[r2SCAN+U] LiNbO3-type FeO3Sc (space group No. 161): volume = 11 Å³/atom
[DFT (r2SCAN)] MgZr2N3 (space group Immm): volume = 12 Å³/atom
[DFT (r2SCAN)] Hg12K (space group No. 204): volume = 29 Å³/atom
[r2SCAN+rVV10] CaInPd (space group No. 62): volume = 22 Å³/atom
[DFT (r2SCAN)] O6Si2Zr (space group No. 15): volume = 13 Å³/atom
[DFT (r2SCAN)] NRe2 (space group No. 162): volume = 12 Å³/atom
[r2SCANh] BaSr4O5 (space group C2/m): volume = 18 Å³/atom
[r2SCAN+rVV10] AgRhS2 (space group No. 11): volume = 19 Å³/atom
[DFT (r2SCAN)] AlAu2GaO4 (space group No. 164): volume = 12 Å³/atom
[r2SCAN+rVV10] ordered Hg0.5Zn0.5S (space group No. 160): volume = 22 Å³/atom
[r2SCAN+rVV10] rock-salt lead monotelluride (space group No. 225): volume = 34 Å³/atom; vs measured: volume 29.18 Å³/atom (diffraction)
[HSE06+D3] AlCdSSb (space group No. 160): volume = 26 Å³/atom
[DFT (r2SCAN)] HfTi2C2 (space group R-3m): volume = 13 Å³/atom
[DFT (r2SCAN)] Hf2O7Zn3 (space group No. 36): volume = 11 Å³/atom
[DFT (r2SCAN)] CuNb2Si2 (space group No. 71): volume = 14 Å³/atom
[DFT (r2SCAN)] C14 TiCr2 (space group P63/mmc): volume = 13 Å³/atom; vs measured: volume 14.05 Å³/atom (diffraction)